Simulation summary

Within PBE+D3(BJ), S2W (No. 194) ((0001) in-plane biaxial strain of -2%) is found to have a cell parameter a of 3.091 Å, a cell parameter along the c axis of 12.21 Å, a mass density of 8.152 g cm⁻³, a mean nearest-neighbour (NN) spacing of 2.395 Å, a d_min(S–first shell) of 2.395 Å and a longest S–neighbour distance in the first coordination sphere of 2.395 Å. When unstrained S2W (P63/mmc) is measured, the density is 7.725 g/cm³ (single crystal, X-ray density, X-ray diffraction). When unstrained S2W (hexagonal, P63/mmc) is measured, a = 3.155, c = 12.35 Å.
Within DFT-LDA, LiO2Sc (No. 141) (remark: doubtful) is found to have a hole effective mass m_h* harmonically averaged over directions of 1.360 m₀.
Within GGA-PBE, EuGd2O3 (No. 44) (+3% uniaxial deformation along [100]) is found to have a density of states within about 0.4 eV of the Fermi energy of 0.683 states/eV per atom, a maximum local spin moment of 6.589 μB, a strain energy of 5.377 meV atom⁻¹ and a uniaxial stress (tension positive) of 2.907 GPa.
O2Si (No. 72) (at 8 gigapascals) was studied in HSE06@PBE, where its calculated lowest direct band-gap energy E_dir equals 7.288 eV. As measured, O2Si (P42/mnm) at ambient pressure has an optical gap of 8.75 eV (single crystal, 290 K, optical absorption threshold).
Within PBE+D3(BJ), ordered Mg0.5Hg0.5Br2 (No. 115) is found to have a hole effective mass m_h* harmonically averaged over directions of 1.127 m₀.
Cu2InScO4 (P-31m) was studied in GGA-PBE, where its formation energy from the elements equals -1.73 eV atom⁻¹.
Within r²SCAN, Al2InN4Sc (No. 10) (+2.4% uniaxial deformation along [001]) (remark: doubtful) is found to have an electron effective mass m* of 0.58 m₀.
ClNbP (No. 187) was studied in optB88-vdW, where its V/N equals 19.5 Å^3/atom.
Within PET-MAD-S 1.6 (machine-learned potential), ordered Sn0.5Ge0.5O2 (No. 65) (-1.5% uniaxial deformation along [010]) is found to have a lowest zone-center optical phonon frequency (negative if imaginary) of 132.1 1/cm.
Within GGA-PBEsol, Ge2NbO6Zr (No. 25) is found to have a mass density of 5.258 g cm⁻³, a mean nearest-neighbour (NN) spacing of 1.987 Å, a cell parameter a of 3.966 Å, a b-axis lattice constant of 7.977 Å, a cell parameter along the c axis of 4.246 Å and a mean Nb-site bond distance (CN = 3) of 1.948 Å.
Within DFT-LDA, Cu2Ga2SSe3 (No. 5) is found to have a V/N of 20.2 Å^3/atom.
ordered Ta0.5Nb0.5Co3 (No. 123) (+1.6% uniaxial deformation along [001]) was studied in GGA-PBE, where its cell parameter a equals 3.614 Å, its cell parameter along the c axis equals 7.379 Å, its mass density equals 10.81 g cm⁻³, its mean nearest-neighbour (NN) spacing equals 2.555 Å, its d_min(Nb–first shell) equals 2.555 Å and its longest Nb–neighbour distance in the first coordination sphere equals 2.581 Å.